According to DFT (PBE), RuGe (Pm-3m) (+2.4% uniaxial strain along [001], other dimensions held) (remark: doubtful) has an E_strain of 9.064 meV/atom.
At the LAK level, zinc-blende CdS (F-43m) shows a mean atomic volume of 26.5 A^3/atom. As measured, it has a volume of 24.81 Å³/atom (diffraction).
At the CHGNet 0.3.0 (machine-learned potential) level, Sr2ZrTiO6 (I4/m) shows a mean atomic volume of 13.3 A^3/atom.
At the RPBE level, Ti3Co3Ge2Si (P-6) (remark: doubtful: it includes the strain energy of another functional's geometry) shows a ΔHf of -0.59 eV/atom.